First-principles data

We ran r2SCAN+rVV10 on Ca₉(OH)₁₆Te·H₂O [Cm] and found that its ρ_calc is 2.45 g/cm^3 and its atomization energy per atom is 4.46 eV/atom. Experiment gives Cu2CdGeSe4 (I-42m) a band gap of 1.2 eV (tetragonal stannite, single crystal, 300 K, optical absorption). We ran HSE06 with spin-orbit coupling on stannite copper cadmium germanium selenide and found that its calculated band gap is 0.81 eV. When Zr₁₅WO₉N₁₆ [R3] is calculated with r²SCAN, the ρ_calc is 6.13 g/cm^3 and the atomization energy per atom is 7.09 eV/atom. We ran r2SCAN+D4 on Ta₂Mo₃Te₁₀ [C2/m] and found that its magnetic moment per atom is 0.00 μB per atom. We ran r²SCAN on the (110) facet of Ta₅PtZn₂ [P4̄m2] and found that its WF is 4.16 eV. When RaTiO₃ [R3m] is calculated with r2SCAN+rVV10, the K0 is 104 GPa. When KCuGe [P213] is calculated with r²SCAN, the cell volume per atom is 24.2 Å³ per atom. When the (011) facet of La₁₅TcO₁₅Se₄S₈F [Pm] is calculated with r²SCAN (remark: perhaps lowered by a distortion), the surface energy γ is 0.68 J/m^2. When YAsS [Cmce] is calculated with r²SCAN, the enthalpy of formation is -1.79 eV/atom. When Cu2TiMo3Se8 [R-3m] is calculated with HSE06, the calculated smallest direct band-gap energy Eg,dir is 1.31 eV. We ran r2SCAN+rVV10 on ZnGa₃As₃Te [R3m] and found that its K0 is 67 GPa. We ran r²SCAN on GaZrSe [P4/nmm] and found that its ρ_calc is 6.85 g/cm^3, its formation energy ΔEcp relative to the most competing phases is 33 meV per atom, its atomization energy per atom is 4.77 eV/atom and its DOS(EF) is 0.49 per eV per atom. When YAl3O6 [C2/c] is calculated with r²SCAN, the ρ_calc is 4.14 g/cm^3, the formation energy ΔEcp relative to the most competing phases is 42 meV per atom and the atomization energy per atom is 6.64 eV/atom. When TlYTeSe [P2₁/m] is calculated with r2SCAN+rVV10, the magnetic moment per atom is 0.00 μB per atom. We ran r²SCAN on the (11̄0) facet of (NH₄)₃NaSn₄F₁₂ [P1] and found that its surface energy γ is 0.17 J/m^2. When NaGe₂N₃ [Cmc2₁] is calculated with r²SCAN, the ρ_calc is 4.76 g/cm^3, the formation energy ΔEcp relative to the most competing phases is -124 meV per atom and the atomization energy per atom is 4.19 eV/atom.